We ran SevenNet-0+D3(BJ) (machine-learned potential) on Na2NbO6Ta in R3 and found that its C44 is 46.07 GPa.
When Ge3Si in P-4m2 is calculated with GFN1-xTB (tight binding), the C44 is 43.29 GPa, the Poisson's ratio from the Hill-averaged bulk and shear moduli is 0.287, the estimated Vickers hardness (empirical correlation) is 5.454 GPa, the longitudinal sound velocity vl (polycrystalline) is 5.296 km s⁻¹, the S-wave velocity of the polycrystalline material is 2.897 km s⁻¹ and the elastic-constant Debye temperature TD is 334.7 K.
When GeNi4Sn in P-6m2 is calculated with SevenNet-l3i5 (machine-learned potential), the C44 is 8.96 GPa and the Poisson's ratio from the Hill-averaged bulk and shear moduli is 0.455.
When As4In5N in R3m is calculated with MACE-MPA-0 (machine-learned potential), the C44 is 17.59 GPa, the Poisson's ratio from the Hill-averaged bulk and shear moduli is 0.351, the estimated Vickers hardness (empirical correlation) is 2.964 GPa, the longitudinal sound velocity vl (polycrystalline) is 3.935 km s⁻¹, the S-wave velocity of the polycrystalline material is 1.887 km s⁻¹ and the elastic-constant Debye temperature TD is 211.2 K.
We ran DFT-PBEsol on HfSe4Zr in I-4m2 (remark: doubtful) and found that its C44 is 24.29 GPa, its Poisson's ratio from the Hill-averaged bulk and shear moduli is 0.212, its longitudinal sound velocity vl (polycrystalline) is 3.855 km s⁻¹, its S-wave velocity of the polycrystalline material is 2.331 km s⁻¹ and its elastic-constant Debye temperature TD is 261.4 K.
When HfZr4O10 in R-3m is calculated with MACE-MPA-0 (machine-learned potential), the C44 is 157.4 GPa, the Poisson's ratio from the Hill-averaged bulk and shear moduli is 0.337, the longitudinal sound velocity vl (polycrystalline) is 7.118 km s⁻¹, the S-wave velocity of the polycrystalline material is 3.533 km s⁻¹ and the elastic-constant Debye temperature TD is 525.7 K.
We ran MACE-MPA-0 (machine-learned potential) on InN2Y in R-3m and found that its C44 is 61.38 GPa, its Poisson's ratio from the Hill-averaged bulk and shear moduli is 0.281, its longitudinal sound velocity vl (polycrystalline) is 5.814 km s⁻¹, its S-wave velocity of the polycrystalline material is 3.211 km s⁻¹ and its elastic-constant Debye temperature TD is 443.2 K.
We ran PBE+D3(BJ) on B2NP in P-6m2 and found that its C44 is 9.23 GPa and its Poisson's ratio from the Hill-averaged bulk and shear moduli is 0.288.
When AlCuO2 in P3m1 is calculated with MACE-MPA-0 (machine-learned potential), the C44 is 24.47 GPa.
We ran Stillinger-Weber (force field) on SeTeZn2 in P3m1 and found that its C44 is 25.24 GPa, its Poisson's ratio from the Hill-averaged bulk and shear moduli is 0.319, its longitudinal sound velocity vl (polycrystalline) is 4.610 km s⁻¹, its S-wave velocity of the polycrystalline material is 2.376 km s⁻¹ and its elastic-constant Debye temperature TD is 268.8 K.
When CdS3TeZn3 in P3m1 is calculated with Stillinger-Weber (force field), the C44 is 30.30 GPa, the Poisson's ratio from the Hill-averaged bulk and shear moduli is 0.319, the longitudinal sound velocity vl (polycrystalline) is 5.509 km s⁻¹, the S-wave velocity of the polycrystalline material is 2.842 km s⁻¹ and the elastic-constant Debye temperature TD is 331.7 K.
We ran PET-OMat-S (machine-learned potential) on BaSc2Zr in P-6m2 and found that its C44 is 4.73 GPa, its Poisson's ratio from the Hill-averaged bulk and shear moduli is 0.360, its longitudinal sound velocity vl (polycrystalline) is 3.401 km s⁻¹, its S-wave velocity of the polycrystalline material is 1.589 km s⁻¹ and its elastic-constant Debye temperature TD is 172.8 K.
When rock salt ScSe is calculated with DFT (LDA), the C44 is 27.31 GPa.
We ran PET-OMat-S (machine-learned potential) on C2TaV in P4/mmm (with the lattice vectors of TaNbC2) and found that its C44 is 138.3 GPa.
When K5AgSe3 in P-62m is calculated with SevenNet-l3i5 (machine-learned potential), the C44 is 1.82 GPa and the Poisson's ratio from the Hill-averaged bulk and shear moduli is 0.381.
When CdS in P63mc (with the lattice vectors of CdSe) is calculated with PET-OMAD-S (machine-learned potential), the C44 is 17.28 GPa, the Poisson's ratio from the Hill-averaged bulk and shear moduli is 0.253, the longitudinal sound velocity vl (polycrystalline) is 3.692 km s⁻¹, the S-wave velocity of the polycrystalline material is 2.123 km s⁻¹ and the elastic-constant Debye temperature TD is 230.7 K. Measurements on unstrained CdS (P63mc) find a Poisson's ratio of 0.364 (isotropic average of measured elastic constants), a longitudinal speed of sound of 4.5 km/s (300 K) and a Debye temperature of 219 K. Measurements on unstrained CdS (wurtzite, P63mc) find a C44 of 15 GPa (300 K) and a transverse speed of sound of 1.84 km/s.